Formula  Symmetry  System  Method  Remark  Volume per atom [Å^3/atom]  experiment
Y3Co2Si3  C2/m  -  MACE-MPA-0 (machine-learned potential)  -  18.8  -
boron monoselenide (BSe)  P6$_{3}$/mmc, No. 194  -  DFT-LDA  -  12.7  -
Ag$_{4}$Au$_{4}$Ge  I4/mmm, No. 139  -  HSE12s  -  17.7  -
Ga$_{4}$NiCo$_{2}$Y  R$\bar{3}$m, No. 166  -1.5% uniaxial strain parallel to [0001]  r²SCAN+rVV10  -  14.6  -
PbAu$_{2}$Ag  Cmc2$_{1}$, No. 36  -  HISS+SOC  -  20.6  -
Hf4SnS7Se3  P3m1  -  PET-OMat-S+D3(BJ) (machine-learned potential)  -  22.6  -
NiFe$_{2}$Mn  P4/mmm, No. 123  +0.8% (001) biaxial strain  MEAM (force field)  -  11.8  -
Ga$_{3}$In$_{2}$As$_{3}$Sb$_{2}$  R3m, No. 160  -  r2SCAN meta-GGA  -  27.6  -
Mn2RuGa  P4/mmm  at 4 GPa  MACE-MPA-0 (machine-learned potential)  doubtful: it relaxed to a cell whose proportions differ from the given one's by over 8%  13.3  -
C$_{4}$Cl$_{3}$CoO$_{4}$Ge  R3, No. 146  external pressure of 1.5 GPa  r²SCAN+rVV10  -  17.0  -
RuLaSi$_{2}$  Cmcm, No. 63  -  SevenNet-l3i5 (machine-learned potential)  -  19.6  -
CoCa$_{8}$  Fm$\bar{3}$m, No. 225  +0.75% uniaxial strain parallel to [110]  HSE06 hybrid DFT  -  39.1  -
BiGaPt$_{2}$Zr$_{2}$  I$\bar{4}$2d, No. 122  -1% (110) biaxial strain  HSE06 hybrid DFT  -  20.9  -
Zn$_{2}$Rh$_{3}$Ba  P6/mmm, No. 191  -2.4% (0001) biaxial strain  DFT-LDA  -  16.7  -
PtS  P42/mmc  +1.5% biaxial strain in the (001) plane  rSCAN  -  19.0  unstrained PtS (P42/mmc): volume = 18.36 Å³/atom (diffraction)
Pt$_{2}$IrSi$_{4}$  C2/m, No. 12  -  DFT (PBEsol)  -  15.2  -
TiSn$_{2}$S$_{3}$Te$_{3}$  P3m1, No. 156  -  rev-vdW-DF2  doubtful: two programs disagree under rev-vdW-DF2  25.7  -
C4H12Br4FeN  F-43m  -  SevenNet-l3i5+D3(BJ) (machine-learned potential)  -  14.4  -
C10H6Br6N2O2  P-1  -  rVV10  -  15.1  -
NaBiSn2O6  Cmm2  -  MACE-MPA-0 (machine-learned potential)  doubtful  14.0  -
Al$_{6}$Ni$_{5}$  Immm, No. 71  -  PET-OMat-S (machine-learned potential)  -  12.8  -
InB$_{4}$N$_{2}$Sb$_{3}$  R3m, No. 160  -  r²SCAN+rVV10  -  15.2  -
BaZnCd6  P4/mmm  -  DFT (PBEsol)  -  24.7  -
YCdAl  P63/mmc  -  DFT (PBEsol)  -  22.1  -